DFT results

Formula & Symmetry & Case & Theory & Result & measured \\
\hline
tetragonal WGe$_{2}$ & I4/mmm & Mg replacing W (MgW), 1 in 9 & r²SCAN+SOC & mean density of states in a window of roughly ±0.4 eV centred on E$_{F}$ 0.242 states/eV per atom & - \\
tetragonal Ti$_{2}$TaNi$_{2}$Al$_{5}$ & P4/mbm & (100) surface plane, 8.6 Å film & PET-OMat-S (machine-learned potential) & surface energy γ 1.6 J m-2 & - \\
hexagonal Rb$_{2}$KAs & P6$_{3}$/mmc & (11$\bar{2}$0) surface plane, 14.6 Å film & rMS-RPBEl & ionisation energy 2.2 eV & - \\
Cu2InAlTe4 & I-4 & (100) surface, 12.2 Å film & r²SCAN+D4 & EA 3.6 eV & - \\
Ti3Pd3Ge2Si & P-62m & (10-10) surface, 17.0 Å film & DFT (r2SCAN) & workfunction 3.7 eV & - \\
rhombohedral La$_{2}$Sc$_{3}$ & R$\bar{3}$m & (11$\bar{2}$0) surface plane, 6.8 Å film & hybrid DFT (HSE06) & mean density of states in a window of roughly ±0.2 eV centred on E$_{F}$ 0.987 states/eV per atom & - \\
tetragonal In$_{4}$GaP$_{5}$ & I$\bar{4}$ & (100) surface plane, 9.1 Å film & PET-MAD-S 1.6+D3(BJ) (machine-learned potential) & surface energy γ 1.2 J m-2 & - \\
rhombohedral LaF$_{2}$I & R$\bar{3}$m & - & PBE0-1/3 & calculated largest energy gap near the Fermi level 6.140 eV; calculated E$_{gap}$ (HOMO-LUMO) 6.140 eV & - \\
tetragonal TaAl & I4$_{1}$/amd & Ga replacing Al (GaAl), 1 in 18 & DFT (PBEsol) & mean density of states in a window of roughly ±0.4 eV centred on E$_{F}$ 0.585 states/eV per atom & - \\
ZnTe & Pmmn & (010) surface, 13.2 Å film & HSEsol & calculated smallest direct gap 2.275 eV & bulk ZnTe (F-43m): band gap = 2.39 eV (2 K) \\
orthorhombic Rb$_{4}$ZrTiSb$_{4}$ & I222 & - & DFT (PBEsol) & bulk modulus K 17 GPa & - \\
tetragonal ScAl$_{3}$As$_{4}$S$_{16}$ & I$\bar{4}$ & - & DFT (LDA) & volume 22 Å3/atom & - \\